Computed values

- MgZn2O3 in #156, +0.75% isotropic strain within the (0001) plane: PBE0@PBE calculated minimum vertical band gap 3.613 eV; vs lab value: MgZn2O3 (alloy, P63mc): band gap = 3.99 eV (film, optical transmission)
- Ce2Li3Ag in #166: DFT (PBEsol) ρ_calc 5.480 g cm⁻³, mean NN distance 2.869 Å, unit-cell edge length a 5.351 Å, cell length c 14.99 Å, average of the 16 shortest interatomic distances from the Ce site 3.331 Å
- PdAu in #166, +2.4% isotropic strain within the (0001) plane: DFT (PBEsol) lowest optical phonon frequency at Γ (imaginary shown as negative) 92.41 cm^-1
- Ba2ZrTiO6 in #225, +0.5% axial strain in the [110] direction: rigid-ion Morse (force field) atomic volume 13.7 A^3/atom